{"formula": "CuInSe2 (copper indium diselenide)", "sg": "P3m1, No. 156", "case": "(11-20)-oriented surface, 6.1 Å thick film", "measured": "CuInSe2 (I-42d): ionisation energy 5.65 eV (single crystal, (011) face, photoelectron spectroscopy)", "xc": "DFT (PBEsol)", "ionisation energy [eV]": 5.07}
{"formula": "InTe (indium monotelluride)", "case": "antimony substituting for tellurium in a sheet, on 1 of 18 sublattice sites", "xc": "r2SCAN meta-GGA", "ionisation energy [eV]": 5.47}
{"formula": "orthorhombic germanium monoselenide", "case": "two-dimensional (2D) nanosheet, 1 monolayer", "measured": "GeSe (orthorhombic layered, Pnma): ionisation energy 5.48 eV (XPS)", "xc": "DFT-LDA", "ionisation energy [eV]": 4.75}
{"formula": "Bi2InSbTe3Se3", "case": "neutral antisite selenium on the tellurium sublattice (next to 1 Bi and 2 In) in a sheet, simulation box of 20 atoms", "xc": "DFT (PBE)", "remark": "doubtful", "ionisation energy [eV]": 5.44}
{"formula": "Pb5S4Te(010) slab", "sg": "C2/m, No. 12", "case": "4.3 Å thick film", "xc": "DFT (PBE)", "ionisation energy [eV]": 4.76}
{"formula": "CdCl2", "sg": "R-3m", "case": "sheet, 1 layer", "xc": "DFT-LDA", "ionisation energy [eV]": 8.15}
{"formula": "AlBNAs(11-20) slab", "sg": "R3m, No. 160", "case": "8.1 Å thick film", "xc": "HSE06@PBE", "ionisation energy [eV]": 5.19}
{"formula": "Sn2Pt2S4TeSe3", "case": "two-dimensional (2D) nanosheet", "xc": "LAK", "remark": "doubtful", "ionisation energy [eV]": 5.49}
{"formula": "AgO4I", "sg": "I-42m", "case": "(100) surface, 10.4 Å film", "xc": "RPBE", "ionisation energy [eV]": 6.55}
{"formula": "Al2O3 (aluminium oxide)", "sg": "Pnnm, No. 58", "case": "(010)-oriented surface, 14.6 Å thick film", "xc": "PBE+D3(BJ)", "ionisation energy [eV]": 7.39}
{"formula": "ScAlN2", "sg": "P4/mmm", "case": "(110) surface, 8.6 Å film", "xc": "HSEsol", "ionisation energy [eV]": 4.32}
{"formula": "alpha-quartz-type beryllium fluoride(0001) slab", "case": "5.2 Å thick film", "xc": "DFT-LDA", "ionisation energy [eV]": 9.90}
{"formula": "HfSSe", "sg": "Cm", "case": "sheet, 2 layers", "xc": "HSE06@PBE", "ionisation energy [eV]": 6.25}
{"formula": "rutile GeO2", "sg": "P42/mnm", "case": "(001) surface, 8.7 Å film", "xc": "DFT-LDA", "ionisation energy [eV]": 7.31}
{"formula": "Be3CdS3Se", "sg": "R3m", "case": "(11-20) surface, 5.4 Å film", "xc": "r2SCAN meta-GGA", "ionisation energy [eV]": 6.07}
{"formula": "Ga2Se3 (digallium triselenide)", "sg": "P6122, No. 178", "case": "(0001)-oriented surface, 12.8 Å thick film", "xc": "HSE06@PBE", "ionisation energy [eV]": 6.34}
{"formula": "LiAgCl2(110) slab", "sg": "P4/mmm, No. 123", "case": "8.0 Å thick film", "xc": "DFT (PBEsol)", "ionisation energy [eV]": 4.90}
{"formula": "Sn3MgO4", "sg": "Amm2", "case": "sheet, 1 layer", "xc": "vdW-DF", "remark": "doubtful", "ionisation energy [eV]": 4.60}
{"formula": "Cu2WS4", "sg": "P-42m", "case": "sheet, 2 layers", "xc": "optB88-vdW", "ionisation energy [eV]": 5.96}
{"formula": "gamma-gallium(II) selenide", "sg": "R3m, No. 160", "case": "two-dimensional (2D) nanosheet, 2L", "measured": "GaSe (phase not stated): ionisation energy 5.4 eV", "xc": "r²SCAN+D3(BJ)", "ionisation energy [eV]": 5.72}
{"formula": "SnGeO4(110) slab", "sg": "I41md, No. 109", "case": "9.4 Å thick film", "xc": "HSE06 hybrid DFT", "ionisation energy [eV]": 9.32}
{"formula": "KI", "sg": "Fm-3m", "case": "(001) surface, 10.5 Å film", "measured": "KI (Fm-3m): ionisation energy 7.19 eV (photoelectric threshold)", "xc": "DFT (PBE)", "ionisation energy [eV]": 5.70}
{"formula": "vacancy-ordered double perovskite cesium hexachlorohafnate(111) slab", "case": "11.9 Å thick film", "xc": "HSE06@PBE", "ionisation energy [eV]": 7.81}
{"formula": "BaLa2HfO6(001) slab", "sg": "P21/c, No. 14", "case": "4.4 Å thick film", "xc": "WC", "ionisation energy [eV]": 2.92}
{"formula": "Ge2SSe", "case": "neutral missing sulfur atom in a sheet, simulation box of 36 atoms", "xc": "DFT (PBEsol)", "ionisation energy [eV]": 4.43}
{"formula": "Al5P4As", "sg": "R3m", "case": "(11-20) surface, 7.8 Å film", "xc": "DFT-LDA", "ionisation energy [eV]": 5.82}
{"formula": "GeSiO4", "sg": "P21/c", "case": "(001) surface, 4.7 Å film", "xc": "DFT (PBEsol)", "ionisation energy [eV]": 8.25}
{"formula": "WMoSe4", "sg": "Pmma, No. 51", "case": "two-dimensional (2D) nanosheet, 2L", "xc": "DFT-LDA", "ionisation energy [eV]": 5.29}
{"formula": "CsNa2BO3", "case": "thin (100)-oriented layer, ~9 Å thick, outermost O replaced by S", "xc": "DFT (PBE)", "ionisation energy [eV]": 3.33}
{"formula": "Ga3SeS2", "sg": "C2/m, No. 12", "case": "two-dimensional (2D) nanosheet, 2L", "xc": "PBEsol+D3", "ionisation energy [eV]": 5.73}
{"formula": "wolframite-type ScTaO4", "sg": "P2/c", "case": "(001) surface, 10.1 Å film", "xc": "HSE03", "ionisation energy [eV]": 7.55}
{"formula": "Ge2Si3(001) slab", "sg": "C2/m, No. 12", "case": "H-terminated 10.6 Å slab", "xc": "DFT-LDA", "ionisation energy [eV]": 5.00}